Computed values

1. AlMgSr2 [R3m, no. 160]: DFT-PBEsol directionally averaged resistivity–mean free path product 21.03 10⁻¹⁶ Ω m², ρ0λ within the basal plane 23.75 10⁻¹⁶ Ω m², ρλ along the c-axis 17.10 10⁻¹⁶ Ω m², νH 0.228, speed of sound (longitudinal, polycrystalline) 3.426 km/s, isotropic aggregate VS 2.033 km/s
2. AuBiO6Sr2 [C2/m, no. 12], (010)-plane biaxial strain: +1.6%: hybrid DFT (HSE06) calculated minimum direct band gap 3.030 eV
3. LaNbO6Sr2 [R-3, no. 148]: DFT (r2SCAN) mean atomic volume 15.2 Å^3/atom
4. Ag5Pd [Cmmm, no. 65], (100)-plane biaxial strain: +0.8%: DFT (r2SCAN) mean atomic volume 16.9 Å^3/atom
5. MgZn7Si4 [P-43m]: r²SCAN+D4 mean atomic volume 16.8 Å^3/atom
6. N3OZr4 [Cmmm, no. 65]: hybrid DFT (HSE06) mean atomic volume 11.9 Å^3/atom
7. AlGa3N2P2 [Cmm2, no. 35]: DFT-PBEsol (remark: doubtful: differences from other cells or methods may come from unequal k-meshes, smearings or other settings) lowest zone-center optical phonon frequency (negative if imaginary) 120.8 cm^-1
8. CdCu2Se2SiTe2 [C2, no. 5]: DFT (LDA) CBM effective mass 0.06 m0
9. AsGa6P5 [P-4m2, no. 115]: DFT-PBEsol lowest zone-center optical phonon frequency (negative if imaginary) 62.41 cm^-1, lattice thermal conductivity at room temperature, averaged over x, y and z 42.91 W/mK, phonon thermal conductivity perpendicular to the c-axis at room temperature 48.05 W/mK, lattice thermal conductivity parallel to c (300 K) 32.62 W/mK, average lattice thermal conductivity of the isotopically pure crystal at room temperature 44.68 W/mK
10. AuBa2Cu [Fm-3m, no. 225]: SCAN (remark: doubtful) ⟨vF⟩ 4.833 10⁵ m/s
11. KLuO2 [P63/mmc, no. 194], keeping the KYO2 lattice: DFT (r2SCAN) lowest zone-center optical phonon frequency (negative if imaginary) 38.01 cm^-1, mean electronic dielectric constant ε∞ 3.404, orientationally averaged refractive index in the long-wavelength limit 1.845, optical birefringence (extraordinary minus ordinary) -0.151
12. S3SeTe2Y4 [C2, no. 5]: DFT (r2SCAN) directionally averaged hole effective mass (harmonic mean) 0.433 m0, highest phonon frequency at q = 0 for the cell used in the calculation 316.1 cm^-1, mixing energy relative to Y2Se2Te and Y2S2Te in the Immm structure 4.376 meV/atom
13. WTiRuNi [Pmmm]: PET-OMat-S (machine-learned potential) ΔHf -0.16 eV/atom
14. GaAl2Sb3 [P3m1], at 2 GPa: DFT-PBEsol (remark: without LO-TO splitting) highest optical phonon frequency at Γ 335 cm^-1
15. C3IN [P21/m]: LDA+SOC lowest zone-center optical phonon frequency (negative if imaginary) 32.99 cm^-1
16. BiO4Ta [P2/c, no. 13]: DFT (r2SCAN) ΔHf -2.40 eV/atom
17. AsLiSr [P-6m2, no. 187], keeping the LiBaAs lattice: DFT-PBEsol average nearest-neighbor distance ⟨dNN⟩ 2.869 Å, average of the 12 shortest interatomic distances from the Sr site 3.434 Å
18. LiGaS2 [P-4m2]: B3LYP calculated Eg 3.73 eV [expt.: LiGaS2 (Pna21): optical gap 4.02 eV (at 80 K, from a Tauc plot of absorption, on a single crystal)]
19. NbSbW2 [P42/mmc, no. 131], keeping the Ta2NbSb lattice: hybrid DFT (HSE06) DOS within ~0.2 eV of EF 0.480 states/eV per atom
20. Cu3RhSc2Si4 [C222, no. 21]: DFT (r2SCAN) mean atomic volume 14.8 Å^3/atom
21. Na2S2Se2SnZn [C2, no. 5]: DFT-PBEsol CBM effective mass 0.20 m0
22. AsCuLi2 [P63/mmc, no. 194]: DFT (LDA) calculated Eg 0.00 eV
23. ordered V3Mo0.5W1.5 [Amm2, no. 38], keeping the Nb6MoW3 lattice: DFT-PBEsol DOS within ~0.2 eV of EF 1.273 states/eV per atom
24. PbSe3TeZn3 [P3m1, no. 156]: HISS calculated Eg 1.41 eV